Simulation summary

- Ag3Cu3Sn2 (Pmm2), -1% biaxial strain in the (001) plane: LDA atomic volume 15 A^3/atom
- trigonal Ga2B2N3P (P3m1): PET-OMat-S (machine-learned potential) formation energy per atom -0.4 eV per atom
- cubic LuRu3C (Pm-3m), (110) biaxial strain, ε = -2.4%: r2SCAN D_calc 12.12 g/cm³, ⟨dNN⟩ 2.187 angstrom, shortest Lu–X distance (X in the first shell) 2.834 angstrom, longest Lu bond length in the first coordination shell 2.956 angstrom, εzz (z normal to the (110) plane) 1.814 %
- cubic ordered SnSe0.75S0.25 (Pm-3m), +3.6% biaxial strain in (111), no Poisson relaxation: PBE ⟨dNN⟩ 3.075 angstrom, shortest S–X distance (X in the first shell) 3.075 angstrom, longest S bond length in the first coordination shell 3.075 angstrom
- Sn3PbS2Se2, sheet, +0.75% biaxial strain in its plane: optB88-vdW (remark: doubtful) VBM depth below vacuum 4.6 eV
- InGa2Al3N6 (P3m1), -0.8% biaxial strain in the (11-20) plane: MACE-MPA-0 (machine-learned potential) energy difference ΔE with respect to the unstrained lattice 1.564 meV atom⁻¹, mean in-plane stress (negative in compression) -2.650 GPa
- rhombohedral ordered Sn0.3Si0.7 (R3m): LDA minimum optical phonon frequency ω_min at the Γ point (imaginary modes negative) 46.85 cm⁻¹
- zinc-blende Si0.5Ge0.5 (F-43m): PBEsol formation energy per atom 0.0 eV per atom
- trigonal Cd6S3Se2Te (P3m1): PET-MAD-S 1.6 (machine-learned potential) formation energy per atom -0.7 eV per atom
- AgAl3 (P4/mmm): PBE a 2.888 angstrom, lattice parameter c 8.017 angstrom, D_calc 4.688 g/cm³, ⟨dNN⟩ 2.861 angstrom, shortest Al–X distance (X in the first shell) 2.860 angstrom, longest Al bond length in the first coordination shell 2.888 angstrom
- monoclinic IrPt2NiSi4 (Pm): r2SCAN electronic density of states near the Fermi level (within about 0.2 eV) 0.229 states/eV per atom
- L12 Pt3Zn: PBEsol a 3.875 angstrom, D_calc 18.57 g/cm³, ⟨dNN⟩ 2.740 angstrom, shortest Pt–X distance (X in the first shell) 2.740 angstrom, longest Pt bond length in the first coordination shell 2.740 angstrom [experimental value: a = 3.893 Å (AuCu3 I type (L1_2))]
- monoclinic ordered Ta0.25Nb0.75N (C2): HSE06 computed band gap 0.9 eV
- orthorhombic HfZr2O6 (Immm), under an applied pressure of 12 GPa: PET-OMat-S (machine-learned potential) atomic volume 11 A^3/atom
- orthorhombic ordered TiSi0.5Ge0.5 (Pmmm): SCAN electronic density of states near the Fermi level (within about 0.2 eV) 0.536 states/eV per atom
- monoclinic ZrS3 (P2_1/m): PBE+D3(BJ) D_calc 3.844 g/cm³, ⟨dNN⟩ 2.338 angstrom, a 5.084 angstrom, b-axis length 3.609 angstrom, lattice parameter c 8.891 angstrom, lattice parameter β (conventional cell) 97.02 deg [experimental value: density = 3.82 g/cm³, a = 5.124, b = 3.624, c = 8.98 Å (diffraction, on the paper's own axes)]
- P2OSe2 (P4/nmm): r2SCAN+rVV10 (remark: doubtful) electronic density of states near the Fermi level (within about 0.2 eV) 0.059 states/eV per atom
- orthorhombic Ag6InBi (Pmm2): PBE+D3 (remark: doubtful: it includes the strain energy of another functional's geometry) formation energy per atom 0.0 eV per atom
- monoclinic Sn2PbSiO8 (P2): r2SCAN+rVV10 (remark: doubtful) directionally averaged hole effective mass (harmonic mean) 2.404 m₀
- B1 HgTe: PW91 atomic volume 29 A^3/atom [experimental value: HgTe (F-43m): volume = 33.50 Å³/atom (diffraction)]
- trigonal Ga2Al2N3As (P3m1), +1.2% [0001]/[1-100] shear strain: PBE ⟨dNN⟩ 1.992 angstrom, shortest Ga–X distance (X in the first shell) 1.985 angstrom, longest Ga bond length in the first coordination shell 2.029 angstrom
- chalcopyrite AgInS2 (I-42d), -1% biaxial strain in the (110) plane: SevenNet-l3i5 (machine-learned potential) minimum optical phonon frequency ω_min at the Γ point (imaginary modes negative) 36.83 cm⁻¹
- trigonal Pt2Pd3Ge2Si3 (P3m1): optB86b-vdW electronic density of states near the Fermi level (within about 0.2 eV) 0.406 states/eV per atom
- orthorhombic TaSbO5 (Pmmm): PBEsol directionally averaged hole effective mass (harmonic mean) 1.442 m₀
- Al3GaP4 (Cm), +3.6% uniaxial strain along [010]: HSE06@PBE computed Eg (direct) 2.164 eV
- TaVS5 (I4mm): PBEsol formation energy per atom -0.4 eV per atom
- tetragonal PbTiO3, ε = +4.5% along [110], all other strain components zero: LDA energy difference ΔE with respect to the unstrained lattice 21.56 meV atom⁻¹, applied uniaxial stress (σ > 0 for tension) 12.22 GPa
- trigonal GaAl2N3 (P3m1): PBE electron band mass 0.27 m₀
- LaYCo10 (Pmmm): PBE atomic volume 14 A^3/atom
- trigonal ordered Hf0.5Zr0.5SSe (P3m1): r2SCANh computed band gap 1.2 eV
- trigonal CdHfMoO6 (P312): r2SCAN D_calc 6.983 g/cm³, ⟨dNN⟩ 1.984 angstrom, a 5.287 angstrom, lattice parameter c 4.742 angstrom
- tetragonal AgInSi (I4mm): PBEsol (remark: doubtful) ⟨dNN⟩ (Ag site, 4-fold coordination) 2.745 angstrom